Task: estimate the DFT (r2SCAN) result for orthorhombic BAl<sub>2</sub>P<sub>2</sub>As (Imm2).
Answer: a-axis lattice constant 3.680 Å, lattice parameter b 11.07 Å, lattice parameter c 5.318 Å, density 3.090 g/cm^3, mean NN distance 2.137 Å and closest atom–atom distance 1.982 Å

Q: What does DFT (PBE) give for orthorhombic TiSiTaC<sub>3</sub> (Imm2)?
A: The a-axis lattice constant is 3.264 Å, the lattice parameter b is 3.269 Å and the lattice parameter c is 14.26 Å.

Task: estimate the DFT (PBEsol) result for hexagonal ordered W<sub>0.8</sub>Mo<sub>0.2</sub>N (P-6m2).
Answer: a-axis lattice constant 2.846 Å and lattice parameter c 14.36 Å

Q: What does DFT (PBEsol) give for substitutional Ir on the Rh site in CsCl-type YRh (6.25% Ir)?
A: The a-axis lattice constant is 3.382 Å, the mean dopant-site bond length (CN = 8) is 2.923 Å and the per-atom volume change ΔV/V<sub>0</sub> is -0.027 %.

Q: What does DFT (PBEsol) give for orthorhombic Ga<sub>3</sub>PAsSb (Imm2)?
A: The a-axis lattice constant is 4.057 Å, the lattice parameter b is 4.058 Å, the lattice parameter c is 17.20 Å, the density is 5.124 g/cm^3, the mean NN distance is 2.455 Å and the closest atom–atom distance is 2.406 Å.

Task: estimate the DFT (r2SCAN) result for Zn substituting for Fe in bcc Fe (Im-3m) (12.5% Zn).
Answer: a-axis lattice constant 2.870 Å, mean dopant-site bond length (CN = 8) 2.486 Å and per-atom volume change ΔV/V<sub>0</sub> 1.026 %

Task: estimate the DFT (PBEsol) result for N substituting for C in In2CO (P-6m2) (1 in 8).
Answer: a-axis lattice constant 3.865 Å, lattice parameter c 4.744 Å, mean dopant-site bond length (CN = 5) 2.319 Å and per-atom volume change ΔV/V<sub>0</sub> 0.055 %

Task: estimate the DFT (r2SCAN) result for Ga3AlP2Sb2 (Cm).
Answer: a-axis lattice constant 15.18 Å, lattice parameter b 4.091 Å and lattice parameter c 7.080 Å

Task: estimate the DFT (PBE) result for alpha-PbO2-type germania.
Answer: a-axis lattice constant 4.375 Å, lattice parameter b 5.410 Å, lattice parameter c 4.840 Å, density 6.067 g/cm^3, mean NN distance 1.897 Å and closest atom–atom distance 1.897 Å
In experiments on GeO2 (rutile, P42/mnm), the density is 6.2777 g/cm³ (298 K, X-ray density).

Task: estimate the DFT (PBE) result for Br substituting for Cl (next to 2 Li and 4 Na) in Na4Li2MnCl8 (I4/mmm) (1 in 16).
Answer: a-axis lattice constant 7.882 Å, lattice parameter c 11.08 Å, mean dopant-site bond length (CN = 6) 2.849 Å and per-atom volume change ΔV/V<sub>0</sub> 1.524 %

Q: What does DFT (PBEsol) give for orthorhombic Ca<sub>2</sub>CuO<sub>3</sub> (dicalcium cuprate) (Immm)?
A: The a-axis lattice constant is 3.236 Å, the lattice parameter b is 3.781 Å, the lattice parameter c is 12.04 Å, the density is 4.323 g/cm^3, the mean NN distance is 2.038 Å and the closest atom–atom distance is 1.890 Å.
In experiments on it, a = 3.259, b = 3.779, c = 12.239 Å (diffraction, on the paper's own axes) and the density is 4.21 g/cm³ (single crystal, X-ray density).

Q: What does DFT (PBEsol) give for O substituting for N in LiCNS (P63mc) (12.5% O)?
A: The a-axis lattice constant is 4.152 Å, the lattice parameter c is 10.79 Å, the mean distance between the dopant and the closest atom is 1.210 Å and the per-atom volume change ΔV/V<sub>0</sub> is -0.717 %.

Task: estimate the DFT (PBE) result for substitutional Br on the Cl site in wurtzite lithium chloride (1 in 24).
Answer: a-axis lattice constant 3.944 Å, lattice parameter c 6.305 Å, mean dopant-site bond length (CN = 4) 2.525 Å and per-atom volume change ΔV/V<sub>0</sub> 0.876 %

Task: estimate the DFT (PBE) result for substitutional Zn on the Au site in rhombohedral K<sub>3</sub>Au<sub>3</sub>Sb<sub>2</sub> (R-3m) (1 in 12).
Answer: a-axis lattice constant 6.306 Å, lattice parameter c 21.85 Å, mean dopant-site bond length (CN = 2) 2.625 Å and per-atom volume change ΔV/V<sub>0</sub> -0.645 %

Task: estimate the DFT (PBE) result for orthorhombic HfZr<sub>2</sub>CN<sub>2</sub> (Immm).
Answer: a-axis lattice constant 3.263 Å, lattice parameter b 4.609 Å, lattice parameter c 9.814 Å, density 9.023 g/cm^3, mean NN distance 2.283 Å and closest atom–atom distance 2.274 Å

Q: What does DFT (r2SCAN) give for triclinic ordered Hf<sub>0.5</sub>Zr<sub>0.5</sub>N (P-1)?
A: The a-axis lattice constant is 3.217 Å, the lattice parameter b is 5.570 Å and the lattice parameter c is 5.601 Å.

Task: estimate the DFT (PBE) result for tetragonal ordered W<sub>0.5</sub>Mo<sub>0.5</sub>Ge<sub>0.5</sub>Si<sub>1.5</sub> (P4mm).
Answer: a-axis lattice constant 3.252 Å and lattice parameter c 7.983 Å

Task: estimate the DFT (PBEsol) result for substitutional C on the N site in hexagonal ordered Ta<sub>0.5</sub>Nb<sub>0.5</sub>N (P-6m2) (1 in 18).
Answer: a-axis lattice constant 2.958 Å, lattice parameter c 5.523 Å, mean dopant-site bond length (CN = 6) 2.186 Å and per-atom volume change ΔV/V<sub>0</sub> 0.196 %

Task: estimate the DFT (PBEsol) result for substitutional As on the S site in monoclinic InTaS<sub>2</sub>Se<sub>2</sub> (P2<sub>1</sub>/c) (25% As).
Answer: a-axis lattice constant 6.286 Å, lattice parameter b 6.420 Å, lattice parameter c 6.437 Å, mean dopant-site bond length (CN = 3) 2.569 Å and per-atom volume change ΔV/V<sub>0</sub> 1.999 %

Q: What does DFT (PBE) give for a 2D sheet of BiInSe<sub>3</sub>?
A: The a-axis lattice constant is 4.080 Å, the lattice parameter b is 7.126 Å and the z<sub>max</sub> − z<sub>min</sub> of the atomic positions is 6.805 Å.

Task: estimate the DFT (PBE) result for substitutional P on the N site in delta′-niobium nitride (P6<sub>3</sub>/mmc) (25% P).
Answer: a-axis lattice constant 3.051 Å, lattice parameter c 5.932 Å, mean dopant-site bond length (CN = 6) 2.534 Å and per-atom volume change ΔV/V<sub>0</sub> 11.61 %

Q: What does DFT-LDA give for substitutional B on the N site (site 1 of 2) in monoclinic Ti<sub>3</sub>CN<sub>2</sub> (P2<sub>1</sub>/m) (12.5% B)?
A: The a-axis lattice constant is 5.174 Å, the lattice parameter b is 2.988 Å, the lattice parameter c is 7.318 Å, the mean dopant-site bond length (CN = 6) is 2.138 Å and the per-atom volume change ΔV/V<sub>0</sub> is 1.385 %.

Task: estimate the DFT (r2SCAN) result for orthorhombic ordered Cs<sub>0.5</sub>K<sub>0.5</sub>Cl (Cmcm).
Answer: a-axis lattice constant 4.335 Å, lattice parameter b 21.82 Å, lattice parameter c 6.062 Å, density 2.814 g/cm^3, mean NN distance 3.155 Å and average distance between Cs and its 8 nearest neighbours 3.654 Å

Q: What does DFT (r2SCAN) give for substitutional Ba on the La site (next to 16 Al) in tetragonal La<sub>2</sub>CuAl<sub>7</sub> (P4mm) (10% Ba)?
A: The a-axis lattice constant is 4.332 Å, the lattice parameter c is 10.95 Å, the mean dopant-site bond length (CN = 16) is 3.472 Å and the per-atom volume change ΔV/V<sub>0</sub> is 0.925 %.

Task: estimate the DFT (PBEsol) result for tetragonal K<sub>2</sub>AgBiSb<sub>2</sub> (P-4m2).
Answer: a-axis lattice constant 4.903 Å and lattice parameter c 8.234 Å

Task: estimate the DFT (PBEsol) result for orthorhombic SiO<sub>2</sub> (silica) (Ima2).
Answer: a-axis lattice constant 9.824 Å and lattice parameter c 5.148 Å

Q: What does DFT (r2SCAN) give for SrCuP (P63/mmc)?
A: The a-axis lattice constant is 4.106 Å and the lattice parameter c is 8.518 Å.
When it is measured, a = 4.146, c = 8.376 Å (X-ray diffraction).

Q: What does DFT (PBE) give for substitutional Ag on the Zn site in tetragonal BeZnO<sub>2</sub> (I-42d) (1 in 10)?
A: The a-axis lattice constant is 4.345 Å, the lattice parameter c is 7.958 Å, the mean dopant-site bond length (CN = 4) is 2.175 Å and the per-atom volume change ΔV/V<sub>0</sub> is 1.370 %.

Q: What does DFT (PBE) give for a sheet of PbFI (under +1.5% of biaxial strain in its plane)?
A: The a-axis lattice constant is 4.279 Å and the z<sub>max</sub> − z<sub>min</sub> of the atomic positions is 6.122 Å.

Task: estimate the PBE+D3(BJ) result for substitutional Sb on the Mo site in hexagonal TaWMo<sub>2</sub>Se<sub>8</sub> (P-6m2) (25% Sb).
Answer: a-axis lattice constant 3.347 Å, lattice parameter c 25.60 Å, mean dopant-site bond length (CN = 6) 2.768 Å and per-atom volume change ΔV/V<sub>0</sub> 2.873 %

Task: estimate the DFT (PBE) result for BaZnO2 (P3121).
Answer: a-axis lattice constant 5.970 Å, lattice parameter c 6.826 Å, density 5.550 g/cm^3, mean NN distance 2.135 Å and average distance between Ba and its 4 nearest neighbours 2.708 Å
Measurements on it find a = 5.927 Å (hexagonal, distorted low-quartz type).

Task: estimate the DFT (PBEsol) result for substitutional I on the Se site in rhombohedral ordered MnS<sub>0.5</sub>Se<sub>0.5</sub> (R-3m) (1 in 7).
Answer: a-axis lattice constant 3.659 Å, lattice parameter c 17.85 Å, mean dopant-site bond length (CN = 6) 2.925 Å and per-atom volume change ΔV/V<sub>0</sub> 0.698 %